Computed values

TaNb2PO10 (space group Pm, #6)
functional: MS2
remark: doubtful: it includes the strain energy of another functional's geometry
energy of formation: -2.40 eV/atom

Ba2ZrPbO6 (space group P4/mmm, #123), ε = +3% along [001], all other strain components zero
functional: PBEsol
mean distance to the nearest neighbour: 2.289 Å
shortest distance from O to its first shell of neighbours: 2.107 Å
longest distance from O to its first shell of neighbours: 2.231 Å

Ba2Sr2V3O10 (space group Fmm2, #42)
functional: r²SCAN
net moment: 0.18 μB/atom

beta-MoGe2 (space group I4/mmm), +1.2% shear strain between [100] and [001]
functional: PET-OMat-S (machine-learned potential)
energy relative to the unstrained cell: 0.886 meV/atom
shear stress: 1.505 GPa

beta-indium monoselenide (space group P63/mmc, #194), at a pressure of 1 GPa
functional: PBE+D4
calculated smallest direct gap: 0.385 eV
experimental value: InSe (P63/mmc): band gap = 1.34 eV (as the energy of the lowest free exciton, at 17 K, by optical absorption, on a single crystal)

Ti4RuNi3Si4 (space group Pm, #6)
functional: optB86b-vdW
remark: doubtful: it includes the strain energy of another functional's geometry
energy of formation: -0.81 eV/atom

PbSiF6 (space group R-3), +0.5% biaxial strain in the (10-10) plane
functional: HSE06@PBE
calculated band gap: 7.31 eV

CoCu3AgCd3 (space group P4mm, #99)
functional: WC
remark: not the ground state
density of states within about 0.2 eV of the Fermi level: 0.562 states/eV per atom
spin polarisation near the Fermi level: -39.02 %
largest spin moment on one atom: 1.358 μB

K2PbZnAs2 (space group P-6m2, #187), same cell size and shape as K2HgZnAs2
functional: HSEsol
calculated band gap: 0.00 eV

Ni (space group Fm-3m)
functional: PBEsol
bulk modulus: 226 GPa
experimental value: bulk modulus = 176 GPa (fcc, commercial purity)

Cs4MnCo3F12 (space group C2/m, #12)
functional: PBE+U
energy of formation: -2.74 eV/atom

Nb2CN (space group Imm2, #44), (010) biaxial strain, ε = +3%
functional: PBE
volume: 11.8 Å³/atom